{"compound": "Ge₂Ru₂Y", "space_group": "#139", "system": "(1 0 0) surface plane, film 4.2 angstroms in thickness", "method": "PBEsol", "surface energy [J/m²]": 1.97}
{"compound": "Mg₃Pd₄Zr", "space_group": "#123", "system": "neutral Pd on the Mg site (8-fold site), 32-atom host supercell", "method": "r2SCAN", "density of states within about 0.4 eV of the Fermi level [states/eV per atom]": 0.497}
{"compound": "AuGa", "space_group": "#194", "system": "(112̄0) surface plane, film 5.8 angstroms in thickness", "method": "HSE06", "computed band gap [eV]": 0.00, "expt.": "bulk AuGa (Pnma): band gap 0 eV (a metal, no gap)"}
{"compound": "2H-TaSe2", "space_group": "P63/mmc", "system": "Te substituting for Ta, 1 in 8", "method": "optB88-vdW", "remark": "doubtful: the cells may differ in a second way, such as a distortion that only some of them made, so their differences needn't come from the stated change", "density of states within about 0.4 eV of the Fermi level [states/eV per atom]": 0.564}
{"compound": "LiBC4N4", "space_group": "P-43m", "system": "Ga substituting for B, 1 in 4", "method": "r2SCAN", "substitution energy [eV]": 1.12}
{"compound": "AuCIrSr₂", "space_group": "#123", "system": "Ca substitutional on Sr, 1 out of 12", "method": "r²SCAN+SOC", "remark": "doubtful: it includes the strain energy of another functional's geometry", "substitution energy [eV]": -0.05}
{"compound": "ordered In₀.₅Ga₀.₅Sb", "space_group": "#6", "system": "neutral Sb vacancy (site 1 of 6), 24-atom cell, μ_i = μ_i(pure element)", "method": "N12", "formation energy [eV]": 2.23}
{"compound": "GeNi₃PdSi₃", "space_group": "#146", "system": "Li substitutional on Pd, 1 out of 4", "method": "HSE06", "density of states within about 0.4 eV of the Fermi level [states/eV per atom]": 0.285}
{"compound": "CaLaAgSi3", "space_group": "Fmmm", "system": "Sb substituting for Si (site 1 of 2), 1 in 12", "method": "LDA", "density of states within about 0.4 eV of the Fermi level [states/eV per atom]": 0.343}
{"compound": "CoHf₆Zn₂", "space_group": "#189", "method": "SCAN", "density of states within about 0.4 eV of the Fermi level [states/eV per atom]": 1.088}
{"compound": "CInZr₃", "space_group": "#63", "system": "Ga substitutional on In, 1 out of 6", "method": "PBEsol", "density of states within about 0.4 eV of the Fermi level [states/eV per atom]": 0.680}
{"compound": "Al₂As₄Ga₃P", "space_group": "#8", "system": "(0 1 0) surface plane, film 6.0 angstroms in thickness", "method": "HSE06", "computed band gap [eV]": 0.94}
{"compound": "AuGaN₂Zr₄", "space_group": "#187", "system": "(112̄0) surface plane, film 4.9 angstroms in thickness", "method": "HSE06", "computed band gap [eV]": 0.00}
{"compound": "Ba₃N₆Sr₃Ta₂", "space_group": "#6", "method": "PBEsol", "formation energy [eV per atom]": -0.94}
{"compound": "TiMnTe4", "space_group": "P-3m1", "system": "neutral Mn vacancy, 24-atom cell", "method": "r²SCAN+rVV10", "density of states within about 0.4 eV of the Fermi level [states/eV per atom]": 0.510, "spin polarisation near the Fermi level [%]": 16.34, "net spin moment of the cell [μB]": 6.548, "largest spin moment on one atom [μB]": 3.384}
{"compound": "Ru3Pt2Ni", "space_group": "P3m1", "system": "(11-20) surface, 8.1 Å film", "method": "HISS", "density of states within about 0.2 eV of the Fermi level [states/eV per atom]": 0.717}
{"compound": "Ba₃IrO₇", "space_group": "#127", "system": "(1 0 0) surface plane, film 7.8 angstroms in thickness", "method": "r2SCAN", "remark": "doubtful", "magnetic moment [μB per atom]": 0.09}
{"compound": "SnGe3Si6", "space_group": "I-4m2", "system": "neutral H interstitial, 30-atom cell, from the pure elements", "method": "LDA", "remark": "doubtful: it includes the strain energy of another functional's geometry", "formation energy [eV]": 1.19}
{"compound": "CoGe₂Hf₂", "space_group": "#127", "system": "(1 0 0) surface plane, film 12.4 angstroms in thickness", "method": "LDA", "remark": "doubtful: it includes the strain energy of another functional's geometry", "surface energy [J/m²]": 2.12}
{"compound": "SnV", "space_group": "#139", "method": "HSE12s", "density of states within about 0.2 eV of the Fermi level [states/eV per atom]": 0.382, "mean Fermi velocity [10⁵ m/s]": 5.991}
{"compound": "Ga₂LuNi₂Sc₃", "space_group": "#107", "method": "r2SCAN", "density [g/cm³]": 6.624, "mean distance to the nearest neighbour [Å]": 2.777, "lattice constant a [Å]": 4.604, "lattice constant c [Å]": 13.40, "mean distance from Sc to its 14 nearest neighbours [Å]": 3.026, "mean distance from Lu to its 14 nearest neighbours [Å]": 3.073}
{"compound": "AsCuIn₂S₂", "space_group": "#119", "method": "PBEsol", "bulk modulus [GPa]": 67}
{"compound": "La₂SbTe₃", "space_group": "#129", "system": "(1 0 0) surface plane, film 8.8 angstroms in thickness", "method": "r2SCAN", "mean distance to the nearest neighbour [Å]": 3.120, "distance between the film's outermost nuclei [Å]": 7.275, "shortest distance between two atoms [Å]": 2.957}
{"compound": "Sr2IrNi3Sn4", "space_group": "P-4m2", "system": "Pd substituting for Ni (4-fold site), 1 in 12", "method": "r2SCAN", "lattice constant a [Å]": 4.463, "lattice constant c [Å]": 10.61, "mean distance from the doped site to its 4 nearest neighbours [Å]": 2.714, "change in volume per atom [%]": 0.470}